Calculated properties

- molybdenum selenide MoSe2, nanosheet, +0.5% uniaxial strain along the shortest lattice vector: HSE03 IP 5.64 eV
- SnGeSi2O8 (Pmmm): PBE bulk modulus B 220 GPa
- SnGeSiN4 (Cm): PBE0@PBE calculated energy band gap 3.02 eV
- indium gallium scandium nitride InGaSc2N4 (P3m1), using the InGaAl2N4 cell parameters: HSE06 calculated E_g (direct) 2.905 eV
- Cu2AsF (P-4m2): PBE mean density of states in a window of roughly ±0.2 eV centred on E_F 0.282 states/eV per atom, avg. Fermi velocity v_F 5.924 10⁵ m/s
- tantalum oxide Ta2O5 (Cmmm): PET-MAD-S 1.6 (machine-learned potential) V/N 13.8 Å3/atom [observed: Ta2O5 (Pmmm): volume = 12.73 Å³/atom (diffraction)]
- InScN2 (P-4m2): SevenNet-l3i5+D3(BJ) (machine-learned potential) V/N 14.9 Å3/atom
- In2Al5As7 (I-4m2), +3% biaxial strain in the (110) plane: PBEsol m_h* (harmonic average over directions) 0.135 m_0, E(ε) − E(0) 12.29 meV/atom, average in-plane stress (tensile positive) 2.622 GPa
- TiTaSiGe (Pmm2), biaxial ε_∥ = -1.6%, (010) plane: PBEsol a-axis length 3.458 Å, b-axis length 7.735 Å, unit cell dimension c 4.559 Å, volumetric mass density 8.973 g/cm3, nearest-neighbor distance averaged over all atoms 2.584 Å, minimum first-shell coordination distance d_min of Ta 2.568 Å
- barium bismuth niobium oxide Ba2BiNbO6 (Pmm2): PBEsol a-axis length 4.091 Å, b-axis length 8.012 Å, unit cell dimension c 5.303 Å, volumetric mass density 6.426 g/cm3, nearest-neighbor distance averaged over all atoms 2.126 Å
- intermetallic CoCu3Al8 (C2), biaxial ε_∥ = +1%, (001) plane: PBEsol mean density of states in a window of roughly ±0.4 eV centred on E_F 0.399 states/eV per atom, E(ε) − E(0) 1.253 meV/atom, average in-plane stress (tensile positive) 1.415 GPa
- intermetallic LuYZrTa (Pmm2), under 2 GPa pressure: TPSS mean density of states in a window of roughly ±0.2 eV centred on E_F 1.002 states/eV per atom, avg. Fermi velocity v_F 2.482 10⁵ m/s
- titanium palladium aluminum iodide Ti2Pd3AlI2 (I-4m2): PBE+D3(BJ) formation enthalpy -0.56 eV atom⁻¹
- TiZrGe (Cmcm): PBEsol a-axis length 3.828 Å, b-axis length 10.02 Å, unit cell dimension c 5.589 Å, volumetric mass density 6.558 g/cm3, nearest-neighbor distance averaged over all atoms 2.656 Å, minimum first-shell coordination distance d_min of Ti 2.614 Å
- A15 Ti3Au: PET-MAD-S 1.6 (machine-learned potential) (remark: without LO-TO splitting) highest-frequency Γ mode without LO–TO splitting 299 cm-1
- SiGe (Pmma), biaxially strained by -3% in the (100) plane, cell otherwise fixed: PBEsol E(ε) − E(0) 26.75 meV/atom, average in-plane stress (tensile positive) -7.053 GPa
- intermetallic MoCo8Ni (P3m1): EAM (force field) bulk modulus B 171 GPa
- vanadium telluride VTe2, nanosheet, using the MoTe2 cell parameters: PBEsol (remark: doubtful) mean density of states in a window of roughly ±0.2 eV centred on E_F 0.470 states/eV per atom, spin polarization around the Fermi energy -14.00 %
- intermetallic MnFe (Pm-3m), ε_[111] = +1.5%, uniaxial: LDA mean density of states in a window of roughly ±0.2 eV centred on E_F 1.201 states/eV per atom, avg. Fermi velocity v_F 2.957 10⁵ m/s, spin polarization around the Fermi energy 51.28 %, highest spin moment of any atom 1.630 μB
- yttrium lutetium gallium oxide YLuGa2O6 (I-42m), under 2.5 GPa pressure: PET-MAD-S 1.6 (machine-learned potential) V/N 10.7 Å3/atom
- orthorhombic BaTiO3, ε_[010] = -1.5%, uniaxial: PBE V/N 13.3 Å3/atom [observed: unstrained BaTiO3 (Amm2): volume = 12.87 Å³/atom (diffraction)]
- potassium tantalum niobium oxide K3TaNb2O9 (Cm): PBEsol V/N 12.8 Å3/atom
- Cd3WS6 (Fm-3m): PBE mean density of states in a window of roughly ±0.2 eV centred on E_F 0.817 states/eV per atom
- titanium tin selenide TiSn3Se8 (P2/m), biaxial ε_∥ = +0.75%, (100) plane: r2SCAN+D3(BJ) mean density of states in a window of roughly ±0.4 eV centred on E_F 0.217 states/eV per atom, E(ε) − E(0) 1.103 meV/atom, average in-plane stress (tensile positive) 0.888 GPa
- Ca2TiSiO6 (P4/mmm), P4/mmm-type order, 67% pairs of dissimilar atoms: RPBE (remark: doubtful: it includes the strain energy of another functional's geometry) relative energy E_rel (reference: Fm-3m ordering) 26.87 meV/atom
- gallium sulfide GaS (Fm-3m): PBE+D3(BJ) V/N 17.6 Å3/atom [observed: GaS (P63/mmc): volume = 21.57 Å³/atom (diffraction)]
- tungsten molybdenum silicide W2MoSi6 (C222), biaxial ε_∥ = +0.75%, (001) plane: PBEsol E(ε) − E(0) 1.948 meV/atom, average in-plane stress (tensile positive) 3.178 GPa
- intermetallic RuCu9Al2 (P-3m1), under 5 GPa pressure: r2SCAN volume change -2.794 %
- rocksalt BaTe (Fm-3m): HSE06@PBE calculated energy band gap 2.30 eV
- cobalt phosphide CoP (Fm-3m): PBEsol V/N 12.0 Å3/atom [observed: CoP (Pnma): volume = 11.66 Å³/atom (diffraction)]
- FePI (Pmn21): revPBE formation enthalpy 0.03 eV atom⁻¹
- LiBiTeO6 (Imma), biaxial ε_∥ = +0.5%, (001) plane: r2SCAN maximum first-shell O–neighbour separation r_max 2.097 Å, ε_⊥ (normal to the (001) plane) -0.381 %